DFT results

Crystal & Method & Volume [Å³ per atom] & measured \\
\hline
matlockite (PbFCl) & r2SCAN & 20.4 & volume 20.40 Å³/atom (diffraction) \\